| Crystal | Space group | Theory | Cell volume per atom [Å^3/atom] | measured |
|---|---|---|---|---|
| C1 Si3 Sn2 | P321 | PBEsol | 19.9 | - |
| Pb4 Se4 Sn1 Te1 | R3m | PBEsol | 28.8 | - |
| Cu2 S1 Se2 Sn1 Te1 Zn1 | P1 | PET-OMat-S (machine-learned potential) | 24.2 | - |
| rock salt PbTe | Fm-3m | WC | 33.2 | volume 33.60 Å³/atom (diffraction) |